First-principles data

Crystal, Symmetry, System, lab value, Theory, Remark, Result
LuBi(BO3)2, R-3, "interstitial H, in the growth that favours it most", -, r2SCAN with HSE06 band edges, -, defect formation energy at mid-gap 1.49 eV
Ag2Ga2Te3Se, "C2, monoclinic", "(0 0 1) surface, outermost layer Te, subsurface Ga, from the bulk band edges", -, HSE06, -, ionization potential (IP) 5.6 eV
CaSnO3, "Imma, orthorhombic", "(1 0 1) surface, outermost layer O, subsurface Sn2O2, from the bulk band edges", "CaSnO3 (Pnma): ionisation energy = 8.305 eV (film, 12 nm, in situ UPS)", HSE06, -, ionization potential (IP) 6.9 eV
CsCu2Br3, "Cmcm, orthorhombic", "(1 1 0) surface, outermost layer Br, subsurface Cs, from the bulk band edges", -, r2SCAN+rVV10, -, EA 2.4 eV
Li3Zn2SbO6, C2/m, "O vacancy, site 4i at 0.26 0 0.73", -, r2SCAN with HSE06 band edges, further charges may be stable, FWHM at 300 K of the luminescence from electron capture by a centre of charge +2 0.75 eV
Zn(VxCr1−x)2O4 (x = 0.75), "I41/a, tetragonal", random substitutional alloy, -, r2SCAN+U, -, mean atomic volume 11 Å³ per atom
KBaYSi2O7, "P21/c, monoclinic", "F-on-O substitution, on the 4e position, fractional coordinates 0.26, 0.54, 0.63", -, r2SCAN with HSE06 band edges, -, emission bandwidth at 300 K for hole capture by a center of charge -1 0.81 eV
Ga3AlSb4, P-43m, Ga vacancy, -, r2SCAN+rVV10 with HSE06 band edges, further charges may be stable, FWHM at 300 K of the luminescence from electron capture by a centre of charge -2 0.23 eV
AgCr2Te4, "Fd-3m, cubic", "(1 1 0) surface, outermost layer half a plane of Te, subsurface AgCrTe2", -, r2SCAN+rVV10, -, work function 5.2 eV
Hf3O3N2, "Cm, monoclinic", "N vacancy, on the 2a site, fractional coordinates 0.16, 0, 0.51", -, DD-RSH-CAM, further charges may be stable, (+2/+3) thermodynamic transition level above the valence band edge 2.15 eV; (+2/+3) thermodynamic transition level below the conduction band edge 3.08 eV; (+1/+2) thermodynamic transition level above the valence band edge 2.65 eV; (+1/+2) thermodynamic transition level below the conduction band edge 2.58 eV; (−1/+1) thermodynamic transition level above the valence band edge 4.48 eV; (−1/+1) thermodynamic transition level below the conduction band edge 0.74 eV
γ-Sn3N4, -, "interstitial H atom, in the growth environment that most promotes this defect", -, r2SCAN with HSE06 band edges, -, defect formation energy at mid-gap 0.32 eV
4H-SiC, -, "migration of the B interstitial, q = +3", -, CCSD(T) embedded in RPA+, this method missed its lab check, diffusion barrier in the (0 0 1) plane 1.47 eV
Zn2SiO4, "Pbca, orthorhombic", "(0 1 0) surface, outermost layer O, subsurface Zn", -, r²SCAN, -, γ_surf 1.1 J/m2
PbTeO3, P41, "(110) surface, ending in half a plane of Pb2Te2 over 2 O", -, r²SCAN, -, outward displacement of the outermost Pb atoms relative to the slab centre 0.00 Å; outward displacement of the outermost Te atoms relative to the slab centre -0.22 Å
β-Ga2O3, "C2/m, monoclinic", "(0 0 1) surface, outermost layer O, subsurface Ga, from the bulk band edges", -, r²SCAN, -, ionization potential (IP) 8.3 eV
Nb2SnC MAX phase, P63/mmc, "(0001) surface, ending in Nb over C", -, r²SCAN, -, work function 4.7 eV